DFT results

OFR2 predicts that Ni2CuSn2 [P3m1] (on the lattice of Ni2AuSn2) has a calculated electronic band gap of 0.00 eV.
HSE06 predicts that Cd4ZnS5 [I-4m2] has a calculated electronic band gap of 2.33 eV.
MGGAC gives C10H10O4S2 [P-1] a calculated electronic band gap of 3.48 eV.
PBEsol+DMFT gives tetragonal ordered YTa<sub>0.5</sub>Nb<sub>0.5</sub>Pb [P-4m2] a calculated electronic band gap of 0.00 eV.
vdW-DF-cx gives La4Ir3Zn [Pmm2] (+4.5% uniaxial strain along [100]) a calculated electronic band gap of 0.00 eV.
vdW-DF-C09 gives orthorhombic InSbTe<sub>3</sub> [Cmm2] a calculated electronic band gap of 0.00 eV.
r²SCAN predicts that tetragonal WIr<sub>3</sub>Ni<sub>4</sub> [I4/mmm] has a calculated electronic band gap of 0.00 eV.
HSE06 gives tetragonal TiRuAl<sub>5</sub> [P4/mmm] ((001) in-plane biaxial strain of -2%) a calculated electronic band gap of 0.00 eV.
r²SCAN predicts that rhombohedral MgTiCl<sub>6</sub> [R-3] has a calculated electronic band gap of 2.17 eV.
HSE06+D3 gives orthorhombic C<sub>6</sub>H<sub>2</sub>Br<sub>2</sub>N<sub>2</sub>O [P2<sub>1</sub>2<sub>1</sub>2<sub>1</sub>] a calculated electronic band gap of 2.92 eV.
r²SCAN predicts that YScGa6 [P4/mmm] has a calculated electronic band gap of 0.00 eV.
TASK gives rhombohedral WPtNi<sub>2</sub>Al<sub>4</sub> [R3m] a calculated electronic band gap of 0.00 eV.
HSE06 gives monoclinic Sr<sub>2</sub>CaMgCu<sub>4</sub>Sb<sub>4</sub> [C2/m] ((001) in-plane biaxial strain of -1%) a calculated electronic band gap of 0.00 eV.
Experiment gives unstrained BiOF (P4/nmm) a band gap of 3.93 eV (powder, diffuse reflectance). HSE06+D3 predicts that rhombohedral BiOF [R-3m] (sheared by +4.5% between the [1-100] and [0001] axes) has a calculated electronic band gap of 4.27 eV.
vdW-DF-C09 gives orthorhombic Ta<sub>3</sub>AgAu [Fmm2] (ordered, space group I4mm) a calculated electronic band gap of 0.00 eV.
HLE17 predicts that Rb2WBr6 [Fm-3m] has a calculated electronic band gap of 0.00 eV.
DD-r²SCANH predicts that monoclinic ordered Sc<sub>0.25</sub>In<sub>0.25</sub>Al<sub>0.5</sub>N [C2/m] has a calculated electronic band gap of 3.35 eV.
HSE06 predicts that Ti5Al2C3 [R-3m] (-1% biaxial strain in the (11-20) plane) has a calculated electronic band gap of 0.00 eV.
HSE06+D3 gives MoF6 [P-31m] (at 2 GPa) a calculated electronic band gap of 5.97 eV.
r²SCAN+D4 predicts that tetragonal CS<sub>2</sub> [P4<sub>2</sub>/mnm] has a calculated electronic band gap of 3.19 eV.
HSE06 predicts that Sc6AlN7 [I4/mmm] (at 1.5 GPa) has a calculated electronic band gap of 0.97 eV.
TPSS gives monoclinic Ta<sub>5</sub>Ag<sub>3</sub> [C2/m] ((010) in-plane biaxial strain of -0.8%) a calculated electronic band gap of 0.00 eV.
r²SCAN-L predicts that trigonal B<sub>2</sub>Al<sub>2</sub>NP<sub>3</sub> [P3m1] (uniaxial strain ∥ [11-20]: -1%) has a calculated electronic band gap of 0.00 eV.
DD-PBE0+SOC gives KRb5Au2Br4 [C2/m] a calculated electronic band gap of 5.02 eV.
TASK gives cubic AuSnSb [F-43m] a calculated electronic band gap of 0.00 eV.
HSE06+D3 gives monoclinic HI<sub>3</sub> [P2<sub>1</sub>/m] (P = 4.5 GPa) a calculated electronic band gap of 0.95 eV.
WC predicts that tetragonal AgAlSiTe<sub>4</sub> [I-4] has a calculated electronic band gap of 1.24 eV.
HLE17 gives monoclinic CsAlS<sub>2</sub> [C2/c] (uniaxial strain ∥ [010]: -1.5%) a calculated electronic band gap of 4.71 eV.
r²SCAN gives trigonal CsTlTaCl<sub>6</sub> [P3m1] ((0001) in-plane biaxial strain of -3%) a calculated electronic band gap of 0.00 eV.
AM05 predicts that tetragonal Co<sub>2</sub>WGe<sub>3</sub> [P-4m2] has a calculated electronic band gap of 0.00 eV.
As measured, unstrained BaO (NaCl structure, Fm-3m) has a band gap of 3.98 eV (2 K, direct, at X). HLE16 predicts that B8 BaO ((10-10) in-plane biaxial strain of -1%) has a calculated electronic band gap of 3.75 eV.
Measurements on In3PAs2 (alloy, F-43m) find a band gap of 0.7 eV (0 K, transmission edge and photoluminescence). r²SCAN predicts that trigonal In<sub>3</sub>PAs<sub>2</sub> [P-3m1] has a calculated electronic band gap of 0.00 eV.